Computed values

* cubic CoVSb (F-43m), Mo_V, 1-in-8 replacement: SCAN density of states within about 0.4 eV of the Fermi level 0.826 states/eV per atom, spin polarisation near the Fermi level 90.13 %, net spin moment of the cell 9.037 μB, largest spin moment on one atom 1.737 μB
* BiSbTe3 (P1), neutral Bi-on-Sb antisite (site 3 of 3), 30-atom cell: r2SCANh computed widest gap near the Fermi level 0.652 eV, computed gap between filled and empty levels 0.652 eV
* zinc-blende ZnSe (F-43m), In substituting for Zn, 1 in 16: GGA-PBEsol largest spin moment on one atom 0.187 μB
* monoclinic copper germanium selenide (Cu2GeSe3) (Cc), neutral Cu_Ge, 36-atom simulation cell, with respect to the elemental phases: GGA-PBE defect formation energy 0.28 eV
* M'-yttrium tantalate (P2/c): GGA-PBEsol volume 12.1 Å³ per atom [expt.: volume = 12.25 Å³/atom (diffraction)]
* monoclinic Zr3Si3N8 (Pm): PW91 (remark: doubtful: it includes the strain energy of another functional's geometry) energy of formation -1.13 eV per atom
* WSi2C3 (P3m1), N substituting for C (site 4 of 6), 1 in 24: PET-MAD-S 1.6 (machine-learned potential) substitution energy -1.46 eV
* monoclinic Zn2Ge2AsP3 (C2): r2SCAN+D3(BJ) (remark: doubtful) mean electron mass 0.37 electron masses